* zinc blende cadmium sulfide in F-43m, cubic, (110) surface, 4.1 Å film: HSEsol calculated bandgap energy 3.0 eV [lab value: bulk CdS (sphalerite, F-43m): band gap 2.4 eV]
* Ge3Si in P3m1, (11-20) surface, 9.9 Å film, hydrogen-capped: HSE calculated bandgap energy 1.8 eV
* SC16 gallium arsenide in Pa-3, cubic, (001) surface, 10.6 Å film: HSE03 calculated bandgap energy 1.1 eV [lab value: bulk GaAs (phase not stated): band gap 1.4 eV (n+ layer, rounded value)]
* tetragonal magnesium hydride: HSE06@PBE calculated bandgap energy 4.8 eV
* 3R-molybdenum diselenide, two-dimensional crystal, 2 layers: DFT-LDA calculated bandgap energy 1.0 eV [lab value: MoSe2 (3-layer polytype, R3m): optical gap 1.4 eV (nanostructure, 2 layers, 4 K, photoluminescence)]
* AlBN2 in Cm, monoclinic: HSE06@PBE calculated bandgap energy 4.3 eV
* BiSbSeTe2 in C2/m, sheet, 1 layer: DFT-LDA calculated bandgap energy 0.7 eV
* α-germanium telluride in R3m, rhombohedral, (11-20) surface, 8.4 Å film: HSE06@PBE calculated bandgap energy 1.1 eV [lab value: bulk GeTe (R3m): optical gap 0.8 eV (crystalline, approximate absorption edge, probably Burstein-shifted above the true gap)]